Computed values

MS2 gives soda niter (NaNO3) (uniaxially strained by -0.5% along [11-20]) a calculated smallest direct gap of 3.884 eV. HSEsol predicts that a sheet of SnGeBi4Te8 has a calculated smallest direct gap of 0.713 eV. HSE06@PBE gives SnGeO4 [Cmmm] (+1.5% uniaxial strain along [100]) a calculated smallest direct gap of 2.246 eV. DFT-PBEsol predicts that ordered Ga0.75Al0.25As [#8] (+4.5% strain along the [001] axis, no transverse cell relaxation) has a calculated smallest direct gap of 0.291 eV. When Ga0.75Al0.25As (alloy, F-43m) is measured, the band gap is 1.81 eV (film, 300 K, direct, reflectivity). hybrid DFT (HSE06) predicts that Ba2AlVO6 [#25] has a calculated smallest direct gap of 2.311 eV. PBE0@PBE predicts that MgCdZn2Te4 [#6] has a calculated smallest direct gap of 2.778 eV. DFT-PBEsol gives Al2B3N5 [#160] a calculated smallest direct gap of 3.535 eV. r2SCAN0 predicts that rutile-type FeF2 (uniaxially strained by -1% along [100]) has a calculated smallest direct gap of 4.867 eV and a largest spin moment on one atom of 3.760 μB. Experimentally, unstrained FeF2 (rutile, P42/mnm) has an ordered moment of 3.93 μB (single crystal, for Fe, high-energy nonresonant magnetic x-ray diffraction). DFT-PBE gives zabuyelite (Li2CO3) (+2.4% equibiaxial strain in (001)) a calculated smallest direct gap of 5.116 eV. Measurements on unstrained Li2CO3 (C2/c) find an optical gap of 7.5 eV (roughly, between 7.1 and 7.6 eV by the onset's assumed shape, at 295 K, by reflection electron energy loss spectroscopy). hybrid DFT (HSE06) predicts that 1T-TiS2 [#164] (+1% equibiaxial strain in (0001)) has a calculated smallest direct gap of 1.113 eV. HSE06@PBE predicts that Ga3AlP3As [#8] (+2.4% biaxial (001) strain at constant perpendicular cell length) has a calculated smallest direct gap of 1.846 eV. hybrid DFT (HSE06) predicts that Na2O [#194] has a calculated smallest direct gap of 2.893 eV. DFT-PBEsol gives BaHf2O5 [#12] (uniaxially strained by +2.25% along [010]) a calculated smallest direct gap of 3.597 eV. PBE+D3(BJ) gives BiSbI [Cm] (remark: doubtful: the gap is so narrow that the bands may be crossed or inverted) a calculated smallest direct gap of 0.449 eV. DFT (LDA) predicts that ordered Cd0.875Hg0.125S [#8] (+2% equibiaxial strain in (010)) has a calculated smallest direct gap of 0.739 eV. HSE06@PBE predicts that vacancy-ordered double perovskite Cs2PbCl6 (uniaxially strained by +0.75% along [111]) has a calculated smallest direct gap of 2.554 eV.